crystal  space group  system  method  remark  result  observed
Ag2PbSnS4  C2/m  -  r2SCAN  -  DOS within ~0.2 eV of EF 0.193 states/eV per atom  -
MnFeBr4  -  two-dimensional structure, +2% in-plane uniaxial strain perpendicular to the shortest lattice vector  PBEsol  -  work function 5.2 eV  -
monoclinic CoAu2CuSn4  P2/m  -  SevenNet-l3i5 (machine-learned potential)  -  incompressibility 82 GPa  -
cubic NaPF6  Fm-3m  -  LDA  -  cell volume per atom 14 Å³/atom  volume = 13.79 Å³/atom (diffraction)
InS  -  two-dimensional structure, -1% in-plane biaxial strain  PBE  -  ionisation energy 5.8 eV  -
tetragonal Pb3Sn  P-4m2  -  r2SCAN+SOC  -  DOS within ~0.2 eV of EF 0.154 states/eV per atom  -
rhombohedral Ba2LaRuO6  R-3  under 10 GPa pressure  PBE0@PBE  -  net magnetization 0.3 μB/atom  -
monoclinic CdGeI4  Pm  uniaxial [010] strain of -2.25%  PBE+D3(BJ)  -  d_max from I to its first coordination shell 3.022 Å; mean strain normal to the load axis 0.626 %  -
PdAuSn8  C222  +1.5% biaxial strain in the (100) plane  r2SCAN  -  cell volume per atom 25 Å³/atom  -
orthorhombic Cd3HgS2Se2  Pmm2  -  PBE  -  formation energy per atom -0.5 eV per atom  -
tetragonal SiS2  -  (001) biaxial strain, ε = -0.75%  PBE+D3(BJ)  -  lowest zone-centre optic mode frequency (negative when imaginary) 133.6 cm-1  -
MoSSe  -  two-dimensional structure, -1% in-plane biaxial strain  PBEsol  without LO-TO splitting  highest optical phonon frequency at Γ 446 cm-1  -